First-principles data

1. tetragonal TaVO4 (P-4m2): PET-OMat-S (machine-learned potential) (remark: without LO-TO splitting) highest-frequency Γ mode without LO–TO splitting 680 cm-1
2. trigonal ZnCdSeTe (P3m1), uniaxial strain ∥ [11-20]: -0.8%: DFT (PBEsol) (remark: without LO-TO splitting) highest-frequency Γ mode without LO–TO splitting 206 cm-1
3. orthorhombic Ti3SrBa2O9 (Pmm2), uniaxial strain ∥ [010]: -1%: rigid-ion Morse (force field) (remark: doubtful; without LO-TO splitting) highest-frequency Γ mode without LO–TO splitting 706 cm-1
4. hexagonal BN (P63/mmc): DFT (LDA) mean atomic volume 8.5 A^3/atom; vs lab value: volume = 9.04 Å³/atom (diffraction)
5. rhombohedral NbTaNa2O6 (R3): HSE06@PBE calculated electronic band gap 4.56 eV
6. trigonal TiO2 (P3121), uniaxial strain ∥ [0001]: +1%: DFT (PBE) ΔE vs. the undeformed cell 0.268 meV atom⁻¹, σ (uniaxial, tension positive) 0.462 GPa
7. hexagonal V3Ga3P8 (P-6): DFT (PBEsol) DOS near E_F (about ±0.4 eV) 0.439 states/eV per atom
8. beta-GaS (P63/mmc), using the GaSe cell parameters: r2SCAN+D3(BJ) calculated electronic band gap 1.40 eV; vs lab value: unstrained GaS (P63/mmc): band gap = 2.5 eV
9. rhombohedral Ga2InAlS6 (R3), +3% axial strain along [11-20] at fixed cross-section: GW (G0W0 from PBEsol) calculated electronic band gap 1.66 eV
10. InP, uniaxial strain ∥ [110]: -0.75%: GFN1-xTB (tight binding) ΔE vs. the undeformed cell 0.330 meV atom⁻¹, σ (uniaxial, tension positive) -0.542 GPa
11. tetragonal Al2CuNi (P4/mmm): DFT (PBEsol) mean ρ_0 × λ over crystal directions 10.83 10⁻¹⁶ Ω m², in-plane ρ_0 × λ (⊥ c) 10.01 10⁻¹⁶ Ω m², product of resistivity and electron mean free path along the c direction 12.94 10⁻¹⁶ Ω m², VRH Poisson's ratio 0.302, aggregate compressional wave velocity V_P 6.401 km s⁻¹, transverse acoustic velocity v_T in polycrystalline form 3.411 km s⁻¹
12. trigonal TiSi4C5 (P3m1): GFN1-xTB (tight binding) m_e* 2.24 mₑ